DFT results

Q: What does PBEsol give for BiGa2Sb (P-4m2) (P-4m2 atomic arrangement with 33% mixed pairs)?
A: The mean atomic volume is 30.1 Å^3/atom.

Task: estimate the GFN1-xTB (tight binding) result for Bi2Se2Te (Pm).
Answer: mean atomic volume 27.4 Å^3/atom
When Bi2Se2Te (R-3m) is measured, the volume is 29.43 Å³/atom (diffraction).